Task: estimate the r2SCAN+D4 result for rhombohedral BiLuO3 (R3c, #161).
Answer: cell volume per atom 15.0 Å³/atom

Task: estimate the PBEsol result for hexagonal Au3Rh2Y3 (P-62m, #189).
Answer: cell volume per atom 20.1 Å³/atom

Q: What does PBEsol give for monoclinic RhFe5 (C2/m, #12)?
A: The cell volume per atom is 11.7 Å³/atom.

Q: What does r²SCAN give for orthorhombic Ga3NAsSb (Imm2, #44)?
A: The cell volume per atom is 20.1 Å³/atom.

Q: What does PBEsol give for Ti4PdS8 (I-4m2)?
A: The cell volume per atom is 18.6 Å³/atom.

Task: estimate the HSE06 result for trigonal BiAlCsH (P3m1, #156).
Answer: cell volume per atom 30.4 Å³/atom

Q: What does PET-OMat-S (machine-learned potential) give for PrCu2P2 (P4/nmm)?
A: The cell volume per atom is 16.5 Å³/atom.

Q: What does r²SCAN give for CsAlSe2 (C2/c)?
A: The cell volume per atom is 34.8 Å³/atom.

Q: What does PBEsol give for orthorhombic Al4Ag2Cu3 (Imm2, #44)?
A: The cell volume per atom is 14.3 Å³/atom.

Q: What does PBEsol give for tetragonal Sn4AgSb5 (I4/mmm, #139)?
A: The cell volume per atom is 27.1 Å³/atom.

Q: What does r²SCAN give for orthorhombic Ni2Sc2Si (Immm, #71)?
A: The cell volume per atom is 15.3 Å³/atom.

Q: What does r²SCAN give for monoclinic ordered Co2AlSi0.5Ge1.5 (Cm, #8)?
A: The cell volume per atom is 12.9 Å³/atom.

Task: estimate the PBEsol result for trigonal Ni2ZrLaGe2 (P-3m1, #164).
Answer: cell volume per atom 17.9 Å³/atom

Task: estimate the r²SCAN result for orthorhombic Al2Mn3B2 (Cmmm, #65) (remark: doubtful).
Answer: cell volume per atom 10.9 Å³/atom

Task: estimate the r²SCAN result for rhombohedral SnPd2Sc2 (R-3m, #166).
Answer: cell volume per atom 18.3 Å³/atom

Task: estimate the r²SCAN result for monoclinic ordered Sn0.5Si0.5 (P21, #4).
Answer: cell volume per atom 24.5 Å³/atom

Task: estimate the r²SCAN result for monoclinic Ga3In6BP4As6 (C2, #5).
Answer: cell volume per atom 23.9 Å³/atom

Q: What does r²SCAN give for Ti5CuNi2 (I4/mmm)?
A: The cell volume per atom is 14.3 Å³/atom.

Task: estimate the r²SCAN result for monoclinic Cr5MgTe3Se5 (Cm, #8).
Answer: cell volume per atom 22.5 Å³/atom

Q: What does PET-OMat-S (machine-learned potential) give for trigonal NiPtCs2H6 (P-3m1, #164)?
A: The cell volume per atom is 17.4 Å³/atom.

Task: estimate the MACE-MPA-0 (machine-learned potential) result for tetragonal Al8Ni4Co3Mn (I4/mmm, #139).
Answer: cell volume per atom 11.9 Å³/atom

Q: What does HSE06 give for tetragonal Zn6La4MgCa (I4/mmm, #139)?
A: The cell volume per atom is 25.5 Å³/atom.

Q: What does PET-MAD-S 1.6 (machine-learned potential) give for monoclinic ScYTe4 (C2/c, #15)?
A: The cell volume per atom is 31.9 Å³/atom.

Task: estimate the r²SCAN result for orthorhombic AlTiO3 (Pnma, #62).
Answer: cell volume per atom 9.0 Å³/atom

Q: What does HSE06 give for tetragonal NaBaSeF (P4/nmm, #129)?
A: The cell volume per atom is 24.3 Å³/atom.

Q: What does PBEsol give for trigonal Rb6Te5Se (P31m, #157)?
A: The cell volume per atom is 43.6 Å³/atom.

Task: estimate the PBEsol result for ThCr2Si2-type Co2NdP2.
Answer: cell volume per atom 14.0 Å³/atom

Q: What does PBEsol give for SrCaSi2N2 (P21/m)?
A: The cell volume per atom is 16.2 Å³/atom.

Q: What does MACE-MPA-0+D3(BJ) (machine-learned potential) give for MgBe5NiO8 (Immm) (remark: doubtful: it relaxed to a cell whose proportions differ from the given one's by over 8%)?
A: The cell volume per atom is 7.3 Å³/atom.

Task: estimate the PBEsol result for rhombohedral ordered Sc2Al0.25In0.75Se (R-3m, #166).
Answer: cell volume per atom 21.4 Å³/atom

Task: estimate the r²SCAN result for orthorhombic GaFeGe (Fddd, #70).
Answer: cell volume per atom 14.3 Å³/atom

Experiment gives InAg3 (Pm-3m) a volume of 17.79 Å³/atom (diffraction).
Q: What does PBEsol give for orthorhombic InAg3 (Pmmn, #59)?
A: The cell volume per atom is 17.7 Å³/atom.